Hf4ZnGaN2 (space group P-6m2, No. 187) by DFT-PBEsol → volume 15.2 Å³/atom
WSi2 (space group Pnma, No. 62), (001) plane strained biaxially by +1.6% by DFT-r2SCAN → volume 14.5 Å³/atom; vs experiment: unstrained WSi2 (I4/mmm): volume = 13.48 Å³/atom (diffraction)
Cd4Zn3S6Se (space group R3m, No. 160) by DFT-HSE06 → volume 23.5 Å³/atom
CoNi3Se4 (space group P-43m) by DFT-PBEsol → volume 17.7 Å³/atom
Ca3Fe2O5Cl2 (space group I4/mmm) by DFT-PBEsol (remark: doubtful) → volume 13.6 Å³/atom
CaCdPH (space group P6_3mc, No. 186), (0001) plane strained biaxially by -1% by DFT-r2SCAN → volume 18.9 Å³/atom
TiRhCu2 (space group I4/mmm, No. 139), uniaxial strain ε = -3% along [100] by BLYP → volume 14.0 Å³/atom
Co4RhNi (space group P-6m2, No. 187) by r2SCAN+rVV10 → volume 11.2 Å³/atom